First-principles data

Ta5Mo2As2 (I4/mmm) / r2SCAN+rVV10 / calculated band gap Eg: 0.00 eV
Bi₂Sb₂TeSe₅ (P2/m, #10) / r2SCAN+rVV10 / calculated band gap Eg: 0.52 eV
SrAu₂O₂ (I4₁/amd, #141) / HSE / calculated band gap Eg: 2.22 eV
Na₃BiO₄ (P2/c, #13) / HSE / calculated band gap Eg: 2.71 eV [expt.: band gap 2.61 eV (monoclinic, powder)]
TiWMn₂Fe₂Si₂ (I4̄2d, #122) / HSE / calculated band gap Eg: 0.69 eV
Li₇Sr₈Mg₃Ga₈Al₁₄N₃₁ (P1, #1) / HSE / calculated band gap Eg: 3.20 eV
Nd₃Si₆N₁₁ (P2₁/c, #14) / r²SCAN (remark: 4f levels left out) / calculated band gap Eg: 2.94 eV
orthorhombic tungsten(VI) fluoride / DD-RSH-CAM with spin-orbit coupling / calculated band gap Eg: 10.51 eV
ScIrO₄ (P2₁/c, #14) / HSE / calculated band gap Eg: 1.20 eV
Th₃TeO₈ (Cm, #8) / HSE / calculated band gap Eg: 4.40 eV
TiFeSi (Pnma, #62) / r²SCAN / calculated band gap Eg: 0.00 eV
PtReN₂ (P6̄m2, #187) / r²SCAN / calculated band gap Eg: 0.00 eV
Ag₃₁N₁₆S₈O₁₆I (P1, #1) / r2SCANh / calculated band gap Eg: 1.80 eV
TbIrSe₃ (Pnma, #62) / HSE (remark: 4f levels left out) / calculated band gap Eg: 1.28 eV
Mg₃Nb₂O₈ (C2/m, #12) / HSE / calculated band gap Eg: 5.93 eV
KCdCl3 (Pnma) / r2SCAN+rVV10 / calculated band gap Eg: 4.29 eV
K₇LaIrTa₇O₂₄ (F222, #22) / r²SCAN / calculated band gap Eg: 1.78 eV
Na2Mg2NiGa4Al18Ti2O41 (R3m) / HSE / calculated band gap Eg: 3.19 eV
trimagnesium diphosphide (Ia3̄, #206) / r2SCAN+rVV10 / calculated band gap Eg: 1.92 eV [expt.: band gap 1.6 eV (approximate value)]
Ba₃Sr₂Sn₄O₁₃ (Cmcm, #63) / HSE / calculated band gap Eg: 3.05 eV
Na₂Ta₂WS₆ (Cmc2₁, #36) / HSE / calculated band gap Eg: 1.49 eV
Al₂Si₂O₇ (Pnma, #62) / DD-RSH-CAM / calculated band gap Eg: 10.13 eV
magnesium monoxide (I4̄3m, #217) / r2SCAN0 / calculated band gap Eg: 6.29 eV [expt.: MgO (Fm-3m): band gap 7.77 eV]
Ir₃Si (P4/mbm, #127), ISPIN = 1 / r²SCAN / calculated band gap Eg: 0.00 eV
TiMo₅HTe₈ (P3₁, #144) / r²SCAN / calculated band gap Eg: 0.00 eV
LiPb₃SiS₄Br₃ (P6₃, #173) / HSE / calculated band gap Eg: 3.71 eV
CsTlTe₂ (I4/mcm, #140) / HSE / calculated band gap Eg: 0.93 eV
Y₂RuTe₂ (P3̄m1, #164) / r2SCAN+rVV10 / calculated band gap Eg: 0.00 eV
Zn14AuInS16 (I-42m) / r2SCANh / calculated band gap Eg: 2.29 eV
Be2GeSiN4 (Pc) / evGW0 / calculated band gap Eg: 6.91 eV
Lu₂MgHfTe₆ (P3̄1m, #162) / HSE / calculated band gap Eg: 1.15 eV
chalcopyrite cadmium silicon diarsenide / HSE / calculated band gap Eg: 1.51 eV [expt.: band gap 1.55 eV]